Computed values

## SnGe2Si (space group I-42d, No. 122)
DFT-HSE06 results
atomic volume: 24.7 A^3/atom

## Sc2TiN3 (space group P-3m1)
r²SCAN, for its lowest face results
γs: 1.39 J/m2
work function: 2.47 eV

## ZnHgMg2S4 (space group I-4, No. 82)
DFT-HSE06 results
calculated energy band gap: 2.95 eV

## CuNb10N12 (space group P-31m)
DFT-r2SCAN results
E_f: -1.14 eV atom⁻¹

## Au5Sc4La(001) slab (space group P4/mmm, No. 123)
r²SCAN+rVV10 results
work function Φ: 2.54 eV

## Sn3TiZr12O32 (space group I-43m, No. 217)
DFT-r2SCAN results
rigidity modulus: 50 GPa
E-modulus: 140 GPa

## IrMg2Gd (space group Cmcm, No. 63)
DFT-r2SCAN results
E_f: -0.48 eV atom⁻¹

## Ni7Sr3N4 (space group Immm, No. 71)
DFT-r2SCAN results
crystallographic density Dx: 5.50 g/cm³
formation energy with respect to competing phases: 38 meV/atom
atomisation energy per atom: 4.46 eV atom⁻¹
D(EF): 0.36 per eV per atom

## HfTi3N2 (space group Amm2), (001) surface
r²SCAN+rVV10 results
surface energy: 2.73 J/m2

## CaC2-type YC2
DFT-PBEsol results
atomic volume: 13.5 A^3/atom
experiment: volume = 13.95 Å³/atom (diffraction)

## fergusonite TaTbO4
DFT-r2SCAN results
remark: 4f moments left out
total magnetic moment per atom: 0.00 μB per atom

## Zr7O11N2 (space group P1)
DFT-r2SCAN results
crystallographic density Dx: 5.96 g/cm³
formation energy with respect to competing phases: 36 meV/atom
atomisation energy per atom: 7.40 eV atom⁻¹

## BiLuO4 (space group P4/nbm, No. 125)
r²SCANh results
calculated energy band gap: 1.97 eV

## Ga2CoHf6 (space group P-62m, No. 189), O at an interstitial site
DFT-r2SCAN results
binding energy of a single interstitial O atom: 4.95 eV
relaxation volume of one O interstitial: 7.2 Å³

## AgGaO2 (space group Pna21)
DD-r²SCANH with spin-orbit coupling results
calculated energy band gap: 2.46 eV
experiment: band gap = 2.19 eV (powder)

## La2RhSi (space group Amm2)
r²SCAN+rVV10 results
B0: 69 GPa

## CoNdC2(010) slab (space group Cc, No. 9)
RPBE results
adsorption energy of atomic nitrogen at the GGA-RPBE level: -0.37 eV

## La2O4 (space group C2/m, No. 12)
DFT-r2SCAN results
E_f: -3.14 eV atom⁻¹

## Sc17SnB36 (space group R-3m), (11-23) surface
DFT-r2SCAN results
surface energy: 2.58 J/m2

## PtFe2 (space group I4/mmm, No. 139)
DFT-r2SCAN results
Wulff-shape surface energy Σγ_hkl A_hkl/ΣA_hkl: 1.93 J/m2
flatness of the equilibrium crystal shape: 1
elongation ratio of the Wulff shape: 1.061
sphericity of the equilibrium crystal shape: 0.94
formation energy E_f of 5 nm NPs: 0.004 eV atom⁻¹

## TiAg3Te4 (space group P-43m, No. 215)
DFT-r2SCAN results
total magnetic moment per atom: 0.00 μB per atom

## SnRbBr3 (space group Pnma, No. 62)
r²SCAN+rVV10 results
crystallographic density Dx: 4.42 g/cm³
formation energy with respect to competing phases: 5 meV/atom
atomisation energy per atom: 3.08 eV atom⁻¹

## GaCa2SbO6 (space group R-3, No. 148)
DFT-HSE06 results
calculated energy band gap: 4.16 eV

## Sr3PtP4 (space group Immm)
DFT-r2SCAN results
crystallographic density Dx: 4.95 g/cm³
atomisation energy per atom: 4.19 eV atom⁻¹
D(EF): 0.18 per eV per atom